Simulation summary

Calculations on MoCoPt<sub>2</sub> in Cmcm, No. 63 with DFT (r2SCAN) yield a ΔE<sub>f</sub> of -0.19 eV/atom. With r²SCAN+rVV10, we obtain for Y<sub>2</sub>PtP<sub>2</sub>S in Pm, No. 6 a ΔE<sub>f</sub> of -1.50 eV/atom. Calculations on SrY<sub>3</sub>HfN<sub>5</sub> in Immm, No. 71 with DFT (r2SCAN) yield a ΔE<sub>f</sub> of -1.80 eV/atom. Calculations on Cu<sub>2</sub>VO<sub>3</sub> in P-62c, No. 190 with r²SCAN+U yield a ΔE<sub>f</sub> of -1.50 eV/atom. Calculations on PtGa<sub>2</sub>SiS<sub>6</sub> in C2/m, No. 12 with r²SCAN+rVV10 yield a ΔE<sub>f</sub> of -0.67 eV/atom. With r²SCAN+U, we obtain for CuNiHfO4 in P2/c a ΔE<sub>f</sub> of -2.20 eV/atom. Calculations on Zn<sub>3</sub>Fe<sub>2</sub>SiS<sub>8</sub> in Aem2, No. 39 with DFT (r2SCAN) yield a ΔE<sub>f</sub> of -0.74 eV/atom. Calculations on Li<sub>3</sub>Ti<sub>3</sub>SbTe<sub>4</sub> in R3m, No. 160 with DFT (r2SCAN) yield a ΔE<sub>f</sub> of -0.84 eV/atom. With DFT (r2SCAN), we obtain for Mn<sub>3</sub>FePt<sub>2</sub> in Cmmm, No. 65 a ΔE<sub>f</sub> of -0.48 eV/atom. Calculations on Sr<sub>2</sub>Al<sub>2</sub>O<sub>5</sub> in Ima2, No. 46 with DFT (r2SCAN) yield a ΔE<sub>f</sub> of -3.21 eV/atom. With r²SCAN+rVV10, we obtain for IrTaNbO<sub>7</sub> in Cm, No. 8 a ΔE<sub>f</sub> of -2.26 eV/atom. With r²SCAN+U, we obtain for Cs4TiO4 in P-421c a ΔE<sub>f</sub> of -2.18 eV/atom. With r²SCAN+rVV10, we obtain for Zn<sub>3</sub>Sb<sub>2</sub>As<sub>4</sub> in P2<sub>1</sub>, No. 4 a ΔE<sub>f</sub> of -0.15 eV/atom. Calculations on Sr3Nb2CS4 in P2/c with r²SCAN+rVV10 yield a ΔE<sub>f</sub> of -1.81 eV/atom. With r²SCAN+rVV10, we obtain for SiSb<sub>4</sub> in P2<sub>1</sub>/m, No. 11 a ΔE<sub>f</sub> of 0.03 eV/atom. Calculations on Nb<sub>3</sub>Al in P4/mmm, No. 123 with DFT (r2SCAN) yield a ΔE<sub>f</sub> of -0.20 eV/atom. As measured, Nb3Al (Pm-3n) has a formation enthalpy of -77 kJ/mol, or -0.2 eV/atom (powder, 298 K, Knudsen effusion vapour pressure).